First-principles data

Within LDA (VWN), PtHfS₄ (space group P2/m) is found to have a directionally averaged hole effective mass (harmonic mean) of 0.554 m_e. Within r2SCAN, Al₂Ga₃InN₆ (space group Cm) is found to have a directionally averaged hole effective mass (harmonic mean) of 0.658 m_e. Within PBE, GeHfO4 (space group P21) (remark: doubtful) is found to have a directionally averaged hole effective mass (harmonic mean) of 2.897 m_e. Within TPSS, TiSiC₂ (space group Cm) (under an applied pressure of 6 GPa) is found to have a directionally averaged hole effective mass (harmonic mean) of 0.776 m_e. hexagonal lanthanum oxide (space group P3̄m1) was studied in PBEsol (remark: doubtful), where its directionally averaged hole effective mass (harmonic mean) equals 1.619 m_e. WTiO₅ (space group I4mm) (under an applied pressure of 8 GPa) was studied in PBE (remark: doubtful), where its directionally averaged hole effective mass (harmonic mean) equals 1.488 m_e. Within PBEsol, ordered Ba₀.₅Sr₀.₅Zr₀.₅Ti₀.₅O₃ (space group I4̄) (remark: doubtful) is found to have a directionally averaged hole effective mass (harmonic mean) of 1.399 m_e. barium aluminum tantalate (space group P4/mmm) ((100)-plane biaxial strain: +2%) was studied in LAK, where its directionally averaged hole effective mass (harmonic mean) equals 1.501 m_e, its strain energy per atom equals 8.861 meV per atom and its mean in-plane stress (negative in compression) equals 5.471 GPa. AlTaO4 (space group Cmc21) (-0.75% biaxial strain in the (001) plane) was studied in r2SCAN (remark: doubtful), where its directionally averaged hole effective mass (harmonic mean) equals 1.331 m_e. Ga₆N₅As (space group R32) was studied in r2SCAN+rVV10, where its directionally averaged hole effective mass (harmonic mean) equals 0.316 m_e. Within GLLB-SC, Zn₃SSeTe (space group P3m1) ((0001)-plane biaxial strain: -0.75%) is found to have a directionally averaged hole effective mass (harmonic mean) of 0.267 m_e. Within PBEsol, ZnGeTi₂O₆ (space group R3) ((0001)-plane biaxial strain: -3%) is found to have a directionally averaged hole effective mass (harmonic mean) of 2.950 m_e. ordered MgCl₁.₅Br₀.₅ (space group P3m1) was studied in PBE+D3(BJ), where its directionally averaged hole effective mass (harmonic mean) equals 0.871 m_e, its GH equals 12.20 GPa, its Young's modulus E in the Hill approximation equals 30.70 GPa, its elastic tensor component C11 equals 69.21 GPa and its elastic tensor component C12 equals 18.25 GPa. Within GFN1-xTB (tight binding), 8H-silicon carbide (space group P6₃mc) (-1.5% [112̄0] uniaxial strain) is found to have a directionally averaged hole effective mass (harmonic mean) of 0.972 m_e, a strain energy per atom of 2.836 meV per atom and an axial stress under uniaxial loading (tensile positive) of -5.385 GPa. When unstrained SiC (phase not stated) is measured, the hole mass is 1 m_e (mean value). Within PBEsol, ordered Sn₀.₁₂₅Si₀.₈₇₅C (space group Cm) ((001)-plane biaxial strain: -1%) (remark: doubtful) is found to have a directionally averaged hole effective mass (harmonic mean) of 0.618 m_e. Within LDA, ScGe₂SbSe₅ (space group P3m1) is found to have a directionally averaged hole effective mass (harmonic mean) of 0.367 m_e. Within RPBE+D3(BJ), AlGa₂As₃ (space group P3m1) ((0001)-plane biaxial strain: -0.75%) is found to have a directionally averaged hole effective mass (harmonic mean) of 0.138 m_e. Within r2SCAN, MoCrCd₂O₈ (space group I4̄m2) (remark: doubtful) is found to have a directionally averaged hole effective mass (harmonic mean) of 3.573 m_e. SnZnSi₂O₇ (space group C2) was studied in PBE, where its directionally averaged hole effective mass (harmonic mean) equals 1.994 m_e. Within PBE+D3(BJ), WMoS3Se (space group P3m1) (-1.5% uniaxial strain along [1-100]) is found to have a directionally averaged hole effective mass (harmonic mean) of 0.853 m_e, a strain energy per atom of 2.913 meV per atom and an axial stress under uniaxial loading (tensile positive) of -3.382 GPa. PtRb₂C₂ (space group P3̄m1) was studied in PBEsol (remark: doubtful), where its directionally averaged hole effective mass (harmonic mean) equals 0.422 m_e. Within PBE, rhombohedral lanthanum ferrite (under an applied pressure of 2 GPa) is found to have a directionally averaged hole effective mass (harmonic mean) of 0.617 m_e and a largest atomic spin magnetic moment of 3.893 μB. In experiments on LaFeO3 (Pnma) at ambient pressure, the ordered moment is 3.77 μB (powder, for Fe, time-of-flight neutron diffraction). BiAlO3 (space group R3m) (+0.5% biaxial strain in the (0001) plane) was studied in GLLB-SC (remark: doubtful), where its directionally averaged hole effective mass (harmonic mean) equals 1.485 m_e. ordered Hf₀.₅Ti₀.₅S₂ (space group P3m1) was studied in LDA+SOC (remark: doubtful: the gap is so narrow that the bands may be inverted), where its directionally averaged hole effective mass (harmonic mean) equals 0.199 m_e. Zn₂PbS₂Se (space group P3m1) was studied in WC, where its directionally averaged hole effective mass (harmonic mean) equals 1.812 m_e. ordered AlP₀.₅As₀.₅ (space group R3m) was studied in SCAN, where its directionally averaged hole effective mass (harmonic mean) equals 0.296 m_e. layered MnLi₂O₃ (space group C2/m) was studied in vdW-DF, where its directionally averaged hole effective mass (harmonic mean) equals 3.147 m_e and its largest atomic spin magnetic moment equals 2.600 μB. Measurements on it find an ordered moment of 2.345 μB (for Mn, 6 K, neutron powder diffraction). InGa2Al3N6 (space group Cm) (-1.5% uniaxial strain along [100]) was studied in PBEsol, where its directionally averaged hole effective mass (harmonic mean) equals 0.607 m_e, its strain energy per atom equals 2.364 meV per atom and its axial stress under uniaxial loading (tensile positive) equals -4.033 GPa. Within r2SCAN+D3(BJ)-ATM, tetragonal perovskite rubidium tantalate (remark: doubtful) is found to have a directionally averaged hole effective mass (harmonic mean) of 1.471 m_e. Within optB88-vdW, ScY₂Ba₄SbSe₁₀ (space group Cm) is found to have a directionally averaged hole effective mass (harmonic mean) of 2.200 m_e. Within PBEsol, 4H-silicon ((112̄0)-plane biaxial strain: +2%) (remark: doubtful: the gap is so narrow that the bands may be inverted) is found to have a directionally averaged hole effective mass (harmonic mean) of 0.267 m_e. Experiment gives unstrained Si (Fd-3m) a hole mass of 0.52 m_e (density-of-states, heavy and light bands, split-off band excluded). ordered W₀.₅Mo₀.₅SSe (space group P6̄m2) was studied in PBE+D3(BJ), where its directionally averaged hole effective mass (harmonic mean) equals 0.756 m_e.